HfS4Sn (Imma, orthorhombic) by HSE06@PBE -> calculated E_g (direct) 1.168 eV
wurtzite InN(11-20), 7.0 Å slab by rev-vdW-DF2 -> calculated E_g (direct) 0.596 eV; vs measured: bulk InN (P63mc): band gap = 0.7 eV (photoluminescence)
α-quartz GeO2(0001), 9.6 Å slab by HSE06@PBE -> calculated E_g (direct) 5.149 eV; vs measured: bulk GeO2 (hexagonal, quartz type, P3121): band gap = 6.6 eV
AlAs3GaIn(11-20) (P3m1, trigonal), 4.1 Å slab by DFT (LDA) -> calculated E_g (direct) 1.744 eV
α-SeSn (Pnma, orthorhombic) by hybrid DFT (HSE06) -> calculated E_g (direct) 1.302 eV; vs measured: smallest direct gap = 1.06 eV (orthorhombic layered, single crystal, 300 K, spectroscopic ellipsometry)
BiBrO4Sc2(1 0 1) (P4/mmm, tetragonal), 3.6 Å slab by DFT (PBE) -> calculated E_g (direct) 2.858 eV
CsBiF6, (11-20) film, about 8 Å thick, with Br for the outermost F by HSE06@PBE -> calculated E_g (direct) 3.119 eV
Sb2SeTe2 (R-3m, rhombohedral), nanosheet, 2 layers thick by hybrid DFT (HSE06) -> calculated E_g (direct) 0.746 eV; vs measured: bulk Sb2SeTe2 (alloy, R-3m): band gap = 0.38 eV (4.2 K, infrared transmission)
AlBNAs (R3m), (11-20) surface, 8.1 Å film by HSE06@PBE -> calculated E_g (direct) 1.606 eV
Cu2GeSe3(0 1 0) (Cc, monoclinic), 11.8 Å slab by DFT (PBEsol) -> calculated E_g (direct) 0.257 eV; vs measured: bulk Cu2GeSe3 (Cc): band gap = 0.81 eV (300 K, optical absorption edge)
wurtzite SZn(11-20), 5.8 Å slab by WC -> calculated E_g (direct) 2.721 eV; vs measured: bulk SZn (2H, P63mc): band gap = 3.91 eV (2 K, gap at Gamma)
GeSi3 (R3m, rhombohedral) by HSE06@PBE -> calculated E_g (direct) 1.760 eV
wurtzite MgO(10-10) (P6_3mc, hexagonal), 5.7 Å slab by HSE06@PBE -> calculated E_g (direct) 4.614 eV; vs measured: bulk MgO (Fm-3m): band gap = 7.6 eV
wurtzite BP(11-20), 6.3 Å slab by HSEsol -> calculated E_g (direct) 2.247 eV; vs measured: BP (F-43m): smallest direct gap = 4.25 eV (film, photo- and electroreflectance)
AuC4IrRb4 (P-3m1, trigonal) by vdW-DF -> calculated E_g (direct) 0.623 eV
BiSbSeTe2 (C2/m, monoclinic), nanosheet, 2 layers thick by DFT (PBE) -> calculated E_g (direct) 0.491 eV
cerussite (CO3Pb) by HSE06@PBE -> calculated E_g (direct) 4.631 eV; vs measured: band gap = 4.4 eV
orthorhombic CaCl2 (Pnnm, orthorhombic) by HSE06@PBE -> calculated E_g (direct) 7.146 eV; vs measured: band gap = 10.5 eV (single crystal, XPS and quantum yield)
GaAl2As3 (Imm2), (100) surface, 4.0 Å film by DFT (PBE) -> calculated E_g (direct) 1.917 eV
CsGaS2-mC16 by HSE06@PBE -> calculated E_g (direct) 4.040 eV
BrIIn2(0 1 0) (Amm2, orthorhombic), 7.0 Å slab by DFT (LDA) -> calculated E_g (direct) 1.556 eV
AuIrSn2Zr2(11-20) (R3m, rhombohedral), 4.5 Å slab by DFT (r2SCAN) -> calculated E_g (direct) 0.266 eV
AlInN2, film with its surfaces parallel to the (11-20) planes, approximately 8 Å thick, indexed in the ordered unit cell, with Sc on the outermost In sites by hybrid DFT (HSE06) -> calculated E_g (direct) 2.713 eV
BiSeTeTl (R3m, rhombohedral) by DFT (PBE) -> calculated E_g (direct) 0.304 eV
HfO4Ti(1 1 0) (I4_1md, tetragonal), 9.4 Å slab by HSEsol -> calculated E_g (direct) 4.569 eV
Sb2Se2Te (R3m, rhombohedral), nanosheet, 3 layers thick by HSE06@PBE -> calculated E_g (direct) 0.297 eV
AlInN3Sc(11-20) (P3m1, trigonal), 7.8 Å slab by DFT (PBEsol) -> calculated E_g (direct) 0.346 eV
HfZrO4 (P21/m), (010) surface, 5.4 Å film by DFT (PBE) (remark: doubtful: the cell's symmetry or starting geometry may have kept it from a lower structure) -> calculated E_g (direct) 2.893 eV
Ga5InP6 (Cm, monoclinic) by HSE06@PBE -> calculated E_g (direct) 2.232 eV
lonsdaleite (C) (P63/mmc), (10-10) surface, 8.7 Å film, hydrogen-capped by PBE0@PBE -> calculated E_g (direct) 3.539 eV; vs measured: bulk C (diamond, Fd-3m): smallest direct gap = 7.3 eV (Γ25'v to Γ15c)
zinc-blende CSi(1 1 0), 4.6-Å-thick slab passivated with hydrogen by DFT (PBE) -> calculated E_g (direct) 2.867 eV; vs measured: bulk CSi (cubic, F-43m): smallest direct gap = 6.0 eV (300 K)
AsIn3Sb2(0 1 0) (Imm2, orthorhombic), 13.8 Å slab by PBE0+D3(BJ) -> calculated E_g (direct) 1.381 eV